| Compound | Symmetry | System | experiment | Functional | Remark | Result |
|---|---|---|---|---|---|---|
| Bi2O2Se (bismuth oxyselenide) | No. 139 | -2.4% uniaxial strain along [001], other dimensions held | - | PET-OMat-S+D3(BJ) (machine-learned potential) | - | lowest optical phonon frequency at Γ (imaginary shown as negative) 71.37 cm⁻¹ |
| wurtzite zinc telluride | No. 186 | - | volume = 27.59 Å³/atom (diffraction) | SevenNet-0 (machine-learned potential) | - | atomic volume 29.6 Å3/atom |
| Ge3SO6 | Cmcm | at 4 GPa | - | PBE0@PBE | - | theoretical energy band gap 4.56 eV |
| SiGe | P-6m2 | - | - | GGA-PBE | - | Debye temperature Θ_D from the average sound velocity 445.5 K |
| CuInP2Se6 | - | sheet, -2% uniaxial strain along a shortest lattice vector | - | GGA-PBEsol | doubtful: the cell may not be fully relaxed | electron affinity 4.36 eV |
| ZrMn4Al8 | No. 139 | - | - | GGA-PBE | - | density of states within about 0.4 eV of the Fermi energy 0.680 states/eV per atom |
| B-ditantalum pentoxide | - | at 2 GPa | Ta2O5 (Amm2) at ambient pressure: band gap = 4.0 eV (powder, diffuse reflectance) | HSE06@PBE | - | theoretical direct band gap 5.308 eV |
| TiO2 (titanium(IV) oxide) | No. 20 | - | - | PET-OMAD-S (machine-learned potential) | - | lowest optical phonon frequency at Γ (imaginary shown as negative) 16.63 cm⁻¹ |
| Pb2SnTiO6 | No. 25 | - | - | LDA | doubtful | harmonic mean of the directional hole effective masses 0.628 m₀ |
| W2VCrN4 | No. 25 | +2% uniaxial strain along [100] | - | GGA-PBE | - | density of states within about 0.4 eV of the Fermi energy 0.557 states/eV per atom; strain energy E_s 5.554 meV per atom; uniaxial tensile stress (negative in compression) 9.337 GPa |
| Al2SiGeO7 | No. 8 | - | - | r²SCAN | - | atomic volume 10.4 Å3/atom |
| WC-type NbN | P-6m2 | - | NbN (hexagonal epsilon-NbN, P63/mmc): Poisson's ratio = 0.272 (ceramic, 300 K, ultrasonic interferometry), longitudinal speed of sound = 8.77 km/s (ceramic, 300 K, ultrasonic interferometry), transverse speed of sound = 4.91 km/s (ceramic, 300 K, ultrasonic interferometry), Debye temperature = 738 K (ceramic, 300 K, from elastic constants, ultrasonic interferometry) | LDA | - | C33 838.5 GPa; C44 244.9 GPa; Hill-averaged Poisson ratio 0.228; polycrystalline P-wave velocity 8.904 km/s; transverse sound velocity v_t of the polycrystalline aggregate 5.288 km/s; Debye temperature Θ_D from the average sound velocity 795.0 K |
| Cs2RbBr3 | No. 139 | - | - | SevenNet-l3i5 (machine-learned potential) | - | atomic volume 48.5 Å3/atom |
| HfV2W3 | No. 65 | - | - | SevenNet-l3i5 (machine-learned potential) | - | lowest optical phonon frequency at Γ (imaginary shown as negative) 23.01 cm⁻¹ |
| PbMgSeTe | No. 160 | - | - | LDA | - | electron effective mass m* 0.30 m₀ |
| La2LuAlO6 | No. 12 | - | - | r²SCAN+rVV10 | - | theoretical direct band gap 4.373 eV |
| Hf2SnSiO8 | No. 119 | - | - | GGA-PBE | - | harmonic mean of the directional hole effective masses 2.973 m₀ |
| CdSnO2 | P4/nmm | - | - | GGA-PBEsol | - | atomic volume 19.6 Å3/atom |
| NiAs-type PtPb | - | on the lattice of PtSn | - | GGA-PBE | - | theoretical energy band gap 0.00 eV |
| Sn3CGe2 | No. 119 | - | - | vdW-DF-cx | - | density of states within about 0.2 eV of the Fermi energy 0.159 states/eV per atom |
| HgS2 | No. 205 | - | - | GGA-PBEsol | doubtful: the cell is unstable against strain in DFT | polycrystalline P-wave velocity 3.846 km/s; transverse sound velocity v_t of the polycrystalline aggregate 1.523 km/s; Debye temperature Θ_D from the average sound velocity 186.0 K |
| Ge3Si5 | Cm | -1.5% biaxial strain in the (100) plane | - | GGA-PBEsol | - | strain energy E_s 5.188 meV per atom; mean in-plane stress (negative in compression) -2.588 GPa |
| Hf2Zr3C5 | No. 166 | -1% biaxial strain in the (10-10) plane | - | PET-OMat-S (machine-learned potential) | - | atomic volume 12.7 Å3/atom |
| CoNiO3 | No. 148 | -4.5% biaxial strain in the (0001) plane, other dimensions held | - | LDA | - | density of states within about 0.2 eV of the Fermi energy 0.769 states/eV per atom; maximum local spin moment 0.000 μ_B |
| SrCoSO | No. 63 | - | - | MACE-MPA-0 (machine-learned potential) | not the ground state | lowest optical phonon frequency at Γ (imaginary shown as negative) 20.85 cm⁻¹ |
| LuMo2FeO8 | P1 | - | - | PBE+U | - | magnetic moment 0.42 μ_B/atom |
| α-quartz beryllium difluoride | No. 152 | +0.75% biaxial strain in the (0001) plane | - | MACE-MPA-0+D3(BJ) (machine-learned potential) | - | strain energy E_s 0.245 meV per atom; mean in-plane stress (negative in compression) 0.444 GPa |
| NiPS3 | C2/m | +1% biaxial strain in the (001) plane, other dimensions held | - | r²SCAN+rVV10 | doubtful | electron effective mass m* 1.81 m₀ |
| MnCoPtNi | Pmmm | - | - | GGA-PBEsol | - | formation energy -0.12 eV/atom |
| BaAl2 | No. 227 | - | - | PET-OMat-S (machine-learned potential) | - | atomic volume 26.0 Å3/atom |
| P2Te3 | Pnma | - | - | HSE | - | theoretical energy band gap 0.38 eV |
| MnCo2Pd | P4mm | +2% uniaxial strain along [110] | - | GGA-PBE | - | length of lattice vector a 2.773 Å; lattice parameter c 6.743 Å; density ρ 8.942 g/cm3; mean NN distance 2.495 Å; shortest center-to-vertex distance in the Pd coordination polyhedron 2.669 Å; longest Pd–X distance (X = first-shell neighbor) 2.773 Å |